formula & symmetry & functional & remark & result & experiment \\
\hline
hercynite (FeAl$_{2}$O$_{4}$) & - & revPBE & in its own antiferromagnetic order & magnetization M 0.00 μB/atom & - \\
K$_{2}$ReH$_{9}$ & P$\bar{6}$2m, hexagonal & LDA & - & calculated bandgap energy 4.82 eV & - \\
YbCd6 & I23 & HSE06+D3 & - & unit-cell parameter a 15.394 Å & a = 15.638 Å (diffraction) \\
Ba$_{2}$SmInTe$_{5}$ & Cmc2$_{1}$, orthorhombic & AM05 & 4f levels left out & calculated bandgap energy 0.66 eV & - \\